Computed values

YCoC (Cmcm, orthorhombic), without spin polarization
functional: r²SCAN
ΔHf: -0.2 eV per atom

MgBe₃Te₄ (C2, monoclinic)
functional: r²SCAN+rVV10
ΔHf: -0.6 eV per atom

Mg₂Ti₉Co₂I₅ (P4̄m2, tetragonal)
functional: r²SCAN
ΔHf: -0.5 eV per atom

Al₂GeTe (I4̄2d, tetragonal)
functional: r²SCAN
ΔHf: -0.3 eV per atom

Ti₂O₃ (titanium(III) oxide) (Pbca, orthorhombic)
functional: r²SCAN+U
ΔHf: -3.1 eV per atom
experiment: Ti2O3 (R-3c): formation enthalpy = -1521 kJ/mol (298 K, Kubaschewski thermochemical tables)

RuAl₂ (P6₂22, hexagonal)
functional: r²SCAN
ΔHf: -0.8 eV per atom

RuTeSe (Pca2₁, orthorhombic)
functional: optB86b-vdW
ΔHf: -0.4 eV per atom

Sc₂BeAl₃ (P6₃/mmc, hexagonal)
functional: r²SCAN
ΔHf: -0.4 eV per atom

HoCr₆Ge₄C (R3̄m, rhombohedral)
functional: r²SCAN
ΔHf: -0.2 eV per atom

BaMgZnP₂ (P3m1, trigonal)
functional: r²SCAN+rVV10
ΔHf: -1.0 eV per atom

Ag₃Ir₅S₉ (P31m, trigonal)
functional: HSE
ΔHf: -0.4 eV per atom

Ta₃VB₈ (Fmmm, orthorhombic)
functional: r²SCAN
ΔHf: -0.7 eV per atom

L12 Fe3Al (Pm-3m)
functional: r²SCAN
ΔHf: -0.2 eV per atom
experiment: Fe3Al (Fm-3m): formation enthalpy = -78 kJ/mol (assessed experimental data)

LiAlSiS₄ (Pc, monoclinic)
functional: r²SCAN+rVV10
ΔHf: -1.1 eV per atom

Zr₄Mo₃Re₃Tc₂ (Pm, monoclinic)
functional: r²SCAN
ΔHf: -0.3 eV per atom

AgGa₂AsS₂ (I4̄m2, tetragonal)
functional: r²SCAN
ΔHf: -0.5 eV per atom

CsLa₂AgHgTe₅ (P2₁/c, monoclinic)
functional: r²SCAN
ΔHf: -1.2 eV per atom

CuAlSi₂As₄ (I4̄, tetragonal)
functional: r²SCAN
ΔHf: -0.2 eV per atom

CaHf3C2N2 (P63/mmc)
functional: r²SCAN
ΔHf: -1.4 eV per atom

SrScO(BO₃) (Pnma, orthorhombic)
functional: HSE
ΔHf: -3.2 eV per atom

RhO2 (I4/m)
functional: GGA-PBEsol
ΔHf: -0.8 eV per atom
experiment: RhO2 (P42/mnm): formation enthalpy = -244.9 kJ/mol (powder, 298.15 K, solid-state EMF cell)

PtSn₃Se₄S₄ (P3̄m1, trigonal)
functional: r²SCAN+rVV10
ΔHf: -0.4 eV per atom

Be₁₀Si₃O₁₆ (P4̄, tetragonal)
functional: r²SCAN
ΔHf: -2.9 eV per atom

TmTa₅B₁₂ (P6/mmm, hexagonal)
functional: r²SCAN
ΔHf: -0.7 eV per atom